DFT results

the gas-phase ligand exchange Cu(P(CH3)3)(acac) + AlH3 → CuH(P(CH3)3) + AlH2(acac), acac: acetylacetonate | ωB97X-D3(BJ) | Cu–O bond distance (reacting bond, first reactant): 1.99 Å | Cu–O Mayer bond order in the first reactant (reacting bond): 0.83 | Hirshfeld charge of Cu in the first reactant: 0.29 e | r(Al-H) for the reacting bond of reactant 2: 1.59 Å | Mayer bond order (MBO) of the reactive Al–H bond in the second reactant: 0.95 | Hirshfeld charge of the aluminum atom in the second reactant: 0.49 e
bare Ir(111) facet, reaction F* + BF2* → BF3 (ligand's removal by a reducing agent's fragment; following BF3 → BF2* + F*; the grafted B is bonded to one Ir of the surface), 1.02 nm² slab cell | rev-vdW-DF2//r²SCAN+rVV10 (remark: not checked against measurements) | reaction energy to the separated products: -0.73 eV | reaction energy to the adsorbed products, before desorption: -0.91 eV | desorption energy of the gaseous product: 0.18 eV
one Pd atom on free-standing monolayer 1H-MoS2 with one S vacancy in the top face, under 2% biaxial tensile strain, landing site when arriving from above | r²SCAN+rVV10 (remark: this method missed its lab check) | height relative to the layer mid-plane (negative below): 1.82 Å
Mo (space group Im-3m), (211) slab, non-reconstructed | PBEsol (remark: not checked against measurements) | WF: 4.18 eV [measured: work function 4.36 eV ((211) face)]
Si-Br bond cleavage in SiH(SiH3)2-Br (cluster model of halogen-etched Si) by aqueous HF2⁻, 3 additional explicit H₂O, etchant at 1 mol L⁻¹, associative reaction path | r²SCAN-D4/SMD//B3LYP-D4 (remark: this method missed its lab check; the change with temperature is unreliable) | common logarithm of the transition-state theory (TST) rate per bond per second in 1 molar etchant at 80 °C: 3.5
dissociation of adsorbed CH3O into adsorbed HCHO and H on Ni(111) | rev-vdW-DF2 (remark: not checked against measurements) | reaction energy with each species adsorbed separately: 0.24 eV
polar orthorhombic (Pca21) HfO2 with Ti on 6.25% of the cation sites, epitaxially strained to the (001) plane of the polar phase at -3% biaxial strain, in its own lowest-energy orientation, single Hf30Ti2O64 SQS | r2SCAN (remark: not checked against measurements) | computed band gap (counting any defect levels): 3.40 eV
dried amorphous SiO2, with strained, exposed Si and 1.4 free OH per nm², O atom (bonded to H and C; donating an H bond to O) of intact adsorbed CF3COOH, coverage 0.69 per nm² | PBEsol ΔSCF on r²SCAN+rVV10 geometries (remark: not checked against measurements; one small patch, and a learned potential made the glass; the surface is metastable, as it has a lower form; at best metastable, as a reacted form is lower; less sure, as electrons probably drifted into a level that the hole pulls down) | change in oxygen 1s binding energy from that of oxygen bonded to hydrogen and carbon in CF3COOH vapor: -0.35 eV
cubic Y2O3 (space group Ia-3), Al dopant on an Y site adjacent to an Y vacancy defect (AlY–VY), charge state -3, C1 symmetry | HSE06 at r²SCAN's lattice | ⟨d(Al–O)⟩ over 2 O neighbors of the defect Al: 1.793 Å
gas-phase reaction AgCl(SMe2) → AgCl + Me2S | a collision-limit estimate on r²SCAN-D4//PBE0-D3(BJ) (remark: not checked against measurements) | common logarithm of an upper bound on the high-pressure-limit rate constant in s⁻¹ at 200 °C: 1.4 | common logarithm of an upper bound on the high-pressure-limit rate constant in s⁻¹ at 300 °C: 4.2 | common logarithm of an upper bound on the high-pressure-limit rate constant in s⁻¹ at 400 °C: 6.1
amorphous In-Ga-Zn-O (In:Ga:Zn = 3:1:2), O atom (neighbours Ga at 1.83 Å (which has 5 O), In at 2.08 Å (4 O), In at 2.18 Å (6 O); 3.08 Å from the defect) at an O vacancy (charge +1; the missing O was bonded to 4 In; nearest metals In at 1.9 Å, In at 2.2 Å, In at 2.3 Å, In at 2.4 Å and Ga at 3.4 Å) | HSE06 on r²SCAN geometries (remark: a learned potential made the glass; it may ionize in a larger cell) | integrated s spin density within the atom's PAW sphere: 0.005 electrons | p-projected spin density integrated over the atomic PAW sphere: 0.065 electrons
bare (111)-oriented aluminum surface, C atom (in C8H10O2Ru; bonded to 3 C and Ru; one of 2 alike) of the adsorbed product of the step Ru(dmbd)(CO)3 → Ru(dmbd)(CO)2* + CO* (dmbd = 2,3-dimethylbutadiene), adsorbate coverage of 0.91 per nm² | r²SCAN ΔSCF on r²SCAN+rVV10 geometries (remark: not checked against measurements; the product may have lower forms) | core-level C 1s binding-energy shift (relative to C bonded to 3 C and Ru in gaseous Ru(dmbd)(CO)3, after adding the adsorbate-free surface's work function): -1.78 eV | initial-state part of the C 1s shift (relative to C bonded to 3 C and Ru in gaseous Ru(dmbd)(CO)3, after adding the adsorbate-free surface's work function): 0.45 eV | final-state (screening) part of the C 1s shift (relative to C bonded to 3 C and Ru in gaseous Ru(dmbd)(CO)3, after adding the adsorbate-free surface's work function): -2.23 eV